First-principles data

the study of adsorption in HSE06+D4 (starting from r2SCAN's structures) predicts that hcp ruthenium (0001) has a HSE06-D4 adsorption energy of CO of -2.25 eV. r2SCAN+rVV10 gives orthorhombic lanthanum titanium trioxide (121) a specific surface energy of 1.44 J m-2. r²SCAN gives Er4 O12 Zr3 in P-1, No. 2 a shear elastic modulus of 84 GPa and an elastic modulus (E) of 218 GPa. r²SCAN gives Hf5N4 in C2/m a formation energy from the elements of -1.73 eV atom⁻¹. r²SCAN predicts that Al at an interstitial site in B3 Ni4 in Pnma, No. 62 (remark: with one B atom pushed out of its site) has an insertion voltage V_ins (one Al atom added) of -0.67 V and an effective volume of one added aluminum atom of 17.4 Å³. r²SCAN predicts that C8 Ir1 Sc16 in P-3m1, No. 164 has a volumetric mass density of 3.72 g/cc, an atomization energy per atom of 5.87 eV atom⁻¹ and a density of states at the Fermi level of 0.327 per eV per atom. r2SCAN+rVV10, with faces that a learned potential relaxed and DFT didn't gives Al2Se3 (aluminum selenide) in Cc, No. 9 a formation energy of a 5 nm nanoparticle from MLIP-relaxed slabs (no DFT relaxation) of -0.869 eV atom⁻¹. r²SCAN predicts that RbHf2Sb3O12 in R-3c has a calculated minimum direct band gap of 3.60 eV. r2SCAN+rVV10 gives Ta4MoS10 in Cmcm an average volume per atom of 19.2 A^3/atom. r²SCAN predicts that a neutral Ge vacancy in BaGe4O9 in P321 has a change in total cell magnetization due to one vacancy of 0.00 μ_B. r²SCAN gives N2 Nb1 Ti1 in Pmmn, No. 59 an average volume per atom of 10.1 A^3/atom. r²SCAN predicts that ordered Mg0.5Hg0.25Cd0.25S in I-42m, No. 121 has an ion-clamped dielectric constant (r²SCAN) of 5.02. r²SCAN gives the (111) surface of Mg3Pd20P6 in Fm-3m a DFT-r2SCAN adsorption energy of atomic hydrogen of -0.47 eV, a DFT-r2SCAN adsorption energy of atomic sulfur of -1.691 eV and an E_ads(H) − E_ads(S) (r2SCAN) of 1.22 eV. r2SCAN+rVV10 gives Cd1 Cu2 Se4 Si1 in Pmn2_1, No. 31 a m*_DOS,e of 0.12 mₑ, a hole DOS mass of 1.02 mₑ, a minimum energy separation to the next conduction band for states near the CBM of 0.69 eV, a m*e along the lightest axis of 0.12 mₑ, a largest principal value of the conduction-band effective mass tensor of 0.14 mₑ and an energy separation between the CBM and the opposite-spin conduction band edge of 0.00 eV. r²SCAN gives Mg1 Y3 Zn4 in R-3m, No. 166 a calculated electronic band gap of 0.00 eV. r²SCAN predicts that Al1 Hf1 Sc1 Si2 (121) in Imm2, No. 44 has a specific surface energy of 1.49 J m-2. r2SCAN+rVV10 predicts that S4 Si1 Sr2 (010) in P2_1/m, No. 11 has a specific surface energy of 0.51 J m-2. r²SCAN gives the (11-24) surface of YZnAl in P63/mmc a specific surface energy of 1.32 J m-2. HSE predicts that CdCN2 (cadmium cyanamide) in R-3m, No. 166 has an average volume per atom of 13.3 A^3/atom. In the lab, CdCN2 (R-3m) shows a volume of 13.10 Å³/atom (diffraction). r²SCAN predicts that Ba6 In4 La2 O15 in Cc, No. 9 has an ion-clamped dielectric constant (r²SCAN) of 4.08. HSE predicts that ordered Sn0.5Si0.5S2 in I-4, No. 82 has a calculated minimum direct band gap of 3.44 eV and a calculated band gap in the presence of spin-orbit coupling of 3.38 eV. rev-vdW-DF2 predicts that TlSbO2 in C2/c has a volumetric mass density of 7.12 g/cc and an energy relative to competing phases of 8 meV/atom. r²SCAN predicts that Ba16 Ge16 Ni1 Si15 in R3, No. 146 has a net spin moment of 0.00 Bohr magnetons per atom. r²SCAN gives the (102) surface of HgInGaS4 in I-4 a specific surface energy of 0.50 J m-2.